Simulation summary

Formula	Symmetry	System	Method	Remark	Result	experimental value
lanthanum dititanate (La₂Ti₂O₇)	Cmc2₁, No. 36	vanadium substituting for titanium (site 2 of 2), sublattice concentration 1/8	DFT-r2SCAN	-	net spin moment of the cell 1 μB	-
RuCuAl₂	P4/mmm, No. 123	-	PET-OMAD-S (machine-learned potential)	-	elastic constant C44 102.0 GPa	-
Al₂PAs	R3m, No. 160	(112̄0) face, 13.8 Å thick layer	DFT (LDA)	-	electron affinity 4.70 eV	-
TiPtSi	Pnma, No. 62	neutral platinum antisite on the titanium site, 24-atom simulation cell, with respect to the elemental phases	PW91	doubtful: it includes the strain energy of another functional's geometry	formation energy 1.83 eV	-
ZrSeTe	P3m1, No. 156	2D sheet, 3-layer	DFT-r2SCAN	-	density of states within about 0.2 eV of the Fermi level 0.185 states/eV per atom	-
Li₄In₃GaSe₈	R3m, No. 160	-	MACE-MPA-0+D3(BJ) (machine-learned potential)	-	bulk modulus 37 GPa	-
Li₂NbBiO₆	R3, No. 146	molybdenum substituting for niobium, sublattice concentration 1/4	LDA+U	doubtful	net spin moment of the cell 0.361 μB; largest spin moment on one atom 0.033 μB	-
Ga₃ScAl₂N₆	P31m, No. 157	-	HSEsol	-	calculated band gap 4.05 eV	-
Sc₃AlN₄	Pmmm, No. 47	neutral scandium antisite on the aluminum site, in-plane biaxial strain of +0.75%, (100) orientation (pseudocubic {110}), 32-atom simulation cell	DFT-HSE06	-	calculated widest gap near the Fermi level 1.208 eV; calculated gap between filled and empty levels 1.208 eV	-
NaBiF4	R-3m	-	DFT-PBE	-	shear modulus (Hill average) 22.89 GPa; Young's modulus (Hill average) 58.76 GPa; elastic constant C11 102.3 GPa; elastic constant C12 44.61 GPa; elastic constant C13 23.12 GPa	-
BiTeCl	P63mc	sheet, 3 layers	PBE+D3(BJ)	-	calculated smallest direct gap 0.339 eV	BiTeCl (P63mc): band gap = 0.77 eV (an absorption edge that doping may raise slightly, at 5 K, by infrared transmission, on thin flakes)
BaMg2	P63/mmc	(10-10) surface, 11.4 Å film	DFT-r2SCAN	-	surface energy 0.48 J/m2	-
MnZn₃	P6₃/mmc, No. 194	(0001) face, 6.5 Å thick layer	vdW-DF	-	largest spin moment on one atom 3.914 μB	-
In₃AlN₄	P3m1, No. 156	(112̄0) face, 8.6 Å thick layer	DFT-PBEsol	-	ionization potential 5.38 eV	-
hexagonal molybdenum monophosphide	-	(112̄0) face, 11.2 Å thick layer	WC	-	density of states within about 0.2 eV of the Fermi level 0.715 states/eV per atom	-
FeNiB₂	Amm2, No. 38	(010) face, 8.7 Å thick layer	MACE-MPA-0 (machine-learned potential)	-	surface energy 2.65 J/m2	-
WMoSe₄	C2/m, No. 12	2D sheet, 2-layer	r2SCAN+D3(BJ)	-	electron affinity 3.88 eV	-
AlIn₃Sb₄	P4̄3m, No. 215	-	PET-OMAD-S+D3(BJ) (machine-learned potential)	-	transverse speed of sound in a polycrystal 1.982 km/s; elastic Debye temperature 207.9 K	-
GaAlP₂	P4̄m2, No. 115	neutral vacancy on the phosphorus sublattice, 32-atom simulation cell, with respect to the elemental phases	PET-OMat-S (machine-learned potential)	-	formation energy 3.48 eV	-
rock-salt InN	Fm-3m	(110) surface, 8.2 Å film	DFT-PBEsol	-	mean distance to the nearest neighbour 2.257 Å; distance between the film's outermost nuclei 6.503 Å; shortest distance between two atoms 2.203 Å	-
Pb₄SnTe₅	C2/m, No. 12	neutral tin antisite on the tellurium site (next to 5 Pb and 1 Sn), supercell of 30 atoms	DFT (LDA)	-	calculated gap between filled and empty levels 0.000 eV	-
WIrO₄	Cmmm, No. 65	-	DFT-PBEsol	without LO-TO splitting	highest zone-center phonon 748 cm-1	-
CsKSn₄Cl₁₀	I422, No. 97	-	PET-OMAD-S (machine-learned potential)	-	formation energy -1.32 eV/atom	-
LiMg₃Ag₄	Im3̄m, No. 229	-	PET-OMat-S (machine-learned potential)	-	volume 18.0 Å³/atom	-